DFT results

Ta5W2Os2Cu in R-3m was studied in PBE, where its mean atomic volume equals 16 Å3/atom.

CdGa2GeN4 in Pmn21 was studied in r2SCANh, where its mean atomic volume equals 12 Å3/atom.

Within PBE, AlO2H in R-3m is found to have a mean atomic volume of 8 Å3/atom. As measured, AlO2H (Pnma) has a volume of 7.38 Å³/atom (diffraction).

Within r2SCAN+U, Ba2FeO3 in P1 is found to have a mean atomic volume of 18 Å3/atom.

Within r²SCAN, spinel HgCr2O4 is found to have a mean atomic volume of 12 Å3/atom. Experimentally, it has a volume of 11.53 Å³/atom (293 K, diffraction).

Within r2SCAN+rVV10, GeI3 in R-3 is found to have a mean atomic volume of 35 Å3/atom.

Within PBE, LaFeNi4 in Cmmm is found to have a mean atomic volume of 15 Å3/atom.

Ba2Sr2Co2Fe2O9 in P4/mmm was studied in r²SCAN, where its mean atomic volume equals 14 Å3/atom.

SrCuN in I4/mmm was studied in HSE06, where its mean atomic volume equals 19 Å3/atom. Experimentally, SrCuN (Pnma) has a volume of 17.92 Å³/atom (diffraction).

Within r²SCAN, Li9BN4 in C2/c is found to have a mean atomic volume of 10 Å3/atom.

MnHAsO3 in C2/m was studied in r2SCAN+U, where its mean atomic volume equals 13 Å3/atom.

BaLaHg4 in P6/mmm was studied in r²SCAN, where its mean atomic volume equals 29 Å3/atom.

Within PBEsol, NiPd in P4/nmm is found to have a mean atomic volume of 13 Å3/atom.

Fe6CuInH2 in Fm-3m was studied in r²SCAN, where its mean atomic volume equals 11 Å3/atom.

ZrTiS6 in Pm was studied in vdW-DF-cx, where its mean atomic volume equals 19 Å3/atom.

Ba2AuAlGe2 in Imm2 was studied in PBE, where its mean atomic volume equals 29 Å3/atom.

LuMgPtIn in F-43m was studied in r²SCAN, where its mean atomic volume equals 19 Å3/atom.

ZnFe4N5 in I-4 was studied in r²SCAN, where its mean atomic volume equals 11 Å3/atom.

Within HSE06, chalcopyrite CuInS2 is found to have a mean atomic volume of 22 Å3/atom. Experiment gives it a volume of 21.04 Å³/atom (diffraction).

SrCaI4 in P2/m was studied in r2SCAN+rVV10, where its mean atomic volume equals 43 Å3/atom.

Sr4Co3O9 in Imm2 was studied in r2SCAN+U, where its mean atomic volume equals 13 Å3/atom.

Within PBE, Ca3La2Pb3 in P63/mcm is found to have a mean atomic volume of 35 Å3/atom.

Li2Mg(CO3)2 in R3 was studied in r2SCAN+rVV10, where its mean atomic volume equals 9 Å3/atom.

Within r²SCAN, Ca6MgNiSn in Immm (spin-restricted) is found to have a mean atomic volume of 32 Å3/atom.

Within r2SCAN+rVV10, Tl2Cu2SnSe4 in Ccce (spin-restricted) is found to have a mean atomic volume of 25 Å3/atom.

Within r²SCAN, Fe2Pd4As in P-4m2 is found to have a mean atomic volume of 15 Å3/atom.

Within r2SCAN+U, Sr2CuFeO6 in Fm-3m is found to have a mean atomic volume of 11 Å3/atom.

CuAu3S2 in R-3m was studied in r²SCAN, where its mean atomic volume equals 23 Å3/atom.

SrCuSb2 in P4/nmm was studied in PBE, where its mean atomic volume equals 27 Å3/atom.

Within r²SCAN, Si5O(PO4)6 in R-3 is found to have a mean atomic volume of 12 Å3/atom.

Within r²SCAN, NaPd2H2 in P-3m1 is found to have a mean atomic volume of 11 Å3/atom.

Fe8Sn in R-3 was studied in r²SCAN, where its mean atomic volume equals 13 Å3/atom.